| crystal | space group | measured | method | remark | energy of formation [eV per atom] |
|---|---|---|---|---|---|
| S3 Sc1 Si1 | No. 148 | - | rev-vdW-DF2 | - | -1.36 |
| Fe13Ir3 | P4/mmm | - | DFT (r2SCAN) | - | -0.13 |
| Hf2Te3SeCl4 | Cm | - | rev-vdW-DF2 | - | -1.23 |
| Mo1 Nb4 Si3 | No. 140 | - | SevenNet-l3i5 (machine-learned potential) | - | -0.61 |
| O1 Sn1 Zn3 | No. 221 | - | DFT (r2SCAN) | - | -0.15 |
| Au2 S1 Te1 | No. 36 | - | MACE-MPA-0 (machine-learned potential) | - | 0.04 |
| Au2 Ba3 Hg2 Sb4 | No. 164 | - | DFT (PBEsol) | - | -0.71 |
| SnSiAs2 | I-42d | - | vdW-DF-cx | - | 0.07 |
| C1 O2 Zr6 | No. 162 | - | mBEEF | - | -1.50 |
| Ag3 Bi1 Se4 | No. 121 | - | DFT (LDA) | - | -0.01 |
| Mn5 Y1 Zr4 | No. 123 | - | DFT (PBEsol) | - | 0.03 |
| In2Ga4AlP7 | R3m | - | DFT (PBEsol) | - | -0.34 |
| Fe1 Hf2 Mo3 | No. 166 | - | SevenNet-l3i5 (machine-learned potential) | - | -0.21 |
| Co1 Ir2 Pt1 Si4 | No. 6 | - | vdW-DF-cx | doubtful: it includes the strain energy of another functional's geometry | -0.67 |
| Ba5 In1 | No. 123 | - | optPBE-vdW | - | -0.15 |
| MAX-phase Zr2GaC | - | - | DFT (r2SCAN) | - | -0.87 |
| Co4 Ge6 Hf1 | No. 121 | - | vdW-DF2 | doubtful: it includes the strain energy of another functional's geometry | 0.02 |
| cubic perovskite RbUO3 | - | formation enthalpy -1521 kJ/mol (298.15 K, solution calorimetry) | DFT (r2SCAN) | - | -3.26 |
| Bi1 In1 S2 | No. 13 | - | PET-MAD-S 1.6 (machine-learned potential) | - | -0.53 |
| Ga1 In1 Sb2 | No. 115 | - | WC | - | 0.03 |
| Cu2 Fe1 S4 Sn1 | No. 42 | Cu2 Fe1 S4 Sn1 (I-42m): formation enthalpy -417.3 kJ/mol (298.15 K, calorimetry of reaction from binary sulfides) | PET-OMat-S (machine-learned potential) | - | -0.34 |
| Ba4 Br1 P1 Te2 | No. 139 | - | PET-OMAD-S+D3(BJ) (machine-learned potential) | - | -1.67 |
| Fr2 H6 Hf1 | No. 164 | - | DFT (PBEsol) | - | -0.07 |
| Nb1 Sc1 Ta1 | No. 156 | - | hybrid DFT (HSE06) | doubtful: it includes the strain energy of another functional's geometry | 0.17 |
| C8H4Cl2O2 | C2/c | - | r2SCAN+D3(BJ) | - | -0.17 |
| Cd1 Pd5 Zn2 | No. 123 | - | DFT (r2SCAN) | - | -0.43 |
| As1 O6 Sr1 V1 | No. 149 | - | vdW-DF | doubtful: it includes the strain energy of another functional's geometry | -2.13 |
| MgSc2Pb2 | P4/mbm | - | SCAN | doubtful: it includes the strain energy of another functional's geometry | -0.51 |
| Ba2AgB2S6 | C2/m | - | hybrid DFT (HSE06) | doubtful: it includes the strain energy of another functional's geometry | -1.10 |
| Co1 Nb1 Ru3 Ta3 | No. 38 | - | MACE-MPA-0 (machine-learned potential) | - | -0.26 |
| C6H9BrN2S2 | No. 15 | - | optB88-vdW | doubtful: it includes the strain energy of another functional's geometry | -0.08 |
| C8 Nb1 Si7 | No. 156 | - | hybrid DFT (HSE06) | doubtful: it includes the strain energy of another functional's geometry | -0.19 |